DFT results

With Boltzmann equation in PET-MAD, on a structure that the potential relaxed and DFT didn't, we obtain for monoclinic NaLi2BaYCd2Sb4 (P2_1/m) (temperature: 300) a fractional contribution of the wave-like channel to κph at T = 300 K from the BTE using a machine-learning potential (MLP) of 25.78 %, a four-phonon scattering rate normalized to the total rate for heat-carrying phonons at 300 K (BTE with MLP force constants) of 23.4 %, a κ-weighted median phonon MFP (MLIP, BTE, 300 K) of 19.2 nm, an a-axis lattice thermal conductivity at 300 K (BTE, machine-learned potential) of 0.84 W m⁻¹ K⁻¹, a bb component of the lattice thermal conductivity tensor at 300 K (BTE with MLIP force constants) of 1.03 W m⁻¹ K⁻¹ and a κL,c(300 K) from MLIP + phonon BTE of 0.69 W m⁻¹ K⁻¹.

With r2SCAN, we obtain for orthorhombic zirconium tin oxide ZrSnO4 (Pmmm) (temperature: 300) a κph ∥ c (300 K, BTE, r2SCAN) of 30.86 W m⁻¹ K⁻¹.

Calculations on monoclinic Ge7P16Se7 (Pm) with r2SCAN+rVV10 yield a V/N of 22.0 Å^3/atom.

Calculations on triclinic magnesium nickel oxide MgNi3O7 (P-1) with r2SCAN yield a V/N of 10.4 Å^3/atom.

Calculations on Mg3Te2Se2 (P21/c) with HSEsol yield a theoretical band gap of 2.19 eV.

With Boltzmann equation in r2SCAN+rVV10, we obtain for rhombohedral bismuth scandium selenide BiScSe3 (R3m) (temperature: 300) a BTE-calculated mean phonon thermal conductivity κph at 300 K using the r²SCAN functional of 3.17 W m⁻¹ K⁻¹, a smallest principal value of the lattice thermal conductivity tensor at 300 K from r²SCAN with van der Waals interactions of 1.23 W m⁻¹ K⁻¹, a max/min LTC anisotropy at 300 K (DFT-r2SCAN + BTE) of 3.37, a r2SCAN+vdW average phonon linewidth-to-frequency ratio at 300 K of 2.2 % and a Wigner coherence term as a fraction of the total lattice thermal conductivity at 300 K (r2SCAN, Boltzmann transport) of 2.54 %.

With r2SCAN, we obtain for the (10-10) facet of trigonal ordered ScSe0.75S0.25 (P-3m1) a vacuum work function of 3.24 eV.

With r2SCAN, we obtain for the (110) facet of orthorhombic LaSiAsP2 (Pna2_1) an E_vac − E_VBM of 4.40 eV.

With PBEsol, we obtain for hexagonal protactinium cadmium carbide Pa2CdC (P6_3/mmc) an E_form of -0.19 eV per atom.

Calculations on tetragonal ZnInGaGeAs4 (I-4) (carriers: holes) with HSE06 with spin-orbit coupling where it matters, averaged at 300 K, over all directions yield an avg. mh* at the HSE06 level of 0.40 m0.

Calculations on tetragonal tin oxide Sn13O24 (P4_2/m) with r2SCAN yield a mass per unit volume of 6.73 g/cm^3, an energy relative to the most stable decomposition products of 17 meV per atom and a cohesive energy of 4.79 eV per atom.

With r2SCAN, we obtain for cubic Zn2Ge3O8 (P4_332) a pressure coefficient of the mean refractive index of -1.77 10⁻³ per GPa, a largest stress-optical coefficient of 4.19 per TPa, a maximum acousto-optical figure of merit n⁶p²/(ρv³) for longitudinal sound waves of 1.16 10⁻¹⁵ s³/kg and a maximum Brillouin figure of merit n⁷p²/(ρv) of 7.1 10⁻⁹ m² s/kg.

With r2SCAN, we obtain for ScFeC2 (P4/nmm) a rigidity modulus of 98 GPa and a tensile modulus of 249 GPa.

Calculations on tetragonal sodium nickel palladium carbide Na4NiPdC12 (P4/mmm) with HSE06 yield an εs of 7.1.

With r2SCAN, we obtain for the (01-18) facet of rhombohedral Hf4C3N (R-3m) a surface energy γ of 1.81 J/m^2.

With HSEsol, we obtain for monoclinic silver gold iodide AgAuI2 (C2/c) a total magnetic moment per atom of 0.00 Bohr magnetons per atom.

Calculations on cubic lithium zinc germanide LiZn2Ge (F-43m) with r2SCAN yield a mass per unit volume of 5.78 g/cm^3, a cohesive energy of 2.13 eV per atom and a density of states at the Fermi energy of 0.275 per eV per atom.

With vdW-DF-cx, we obtain for orthorhombic tungsten telluride WTe5 (Cmcm) a mass per unit volume of 7.65 g/cm^3, an energy relative to the most stable decomposition products of 160 meV per atom and a density of states at the Fermi energy of 0.49 per eV per atom.

Calculations on orthorhombic OsGaAl intermetallic (Fdd2) (gap: HSE06, wavelength: 310, period: 100, width: 30, height: 150) with r2SCAN with the gap of HSE06, with independent particles yield an index of refraction of the film at 310 nm of 3.88 and a film k at 310 nm of 2.10.

With r2SCAN+rVV10, we obtain for the (001) facet of tetragonal ThOBr (P4/nmm) a surface energy γ of 0.20 J/m^2.

Calculations on trigonal Sc3Hf2Ti2Ge2N10 (P-3m1) with r2SCAN+rVV10 yield a theoretical band gap of 0.00 eV.

With HSE06, we obtain for AlWO4 (C2/m) a V/N of 9.8 Å^3/atom. Experimentally, AlWO4 (C2/m) has a volume of 9.78 Å³/atom (diffraction).

Calculations on orthorhombic Be2ThB2O7 (Pmn2_1) with r2SCAN+rVV10 yield an E_form of -3.15 eV per atom.

Calculations on monoclinic potassium tin phosphide K5SnP3 (P2_1/c) with r2SCAN+rVV10 yield a bulk modulus K of 22 GPa.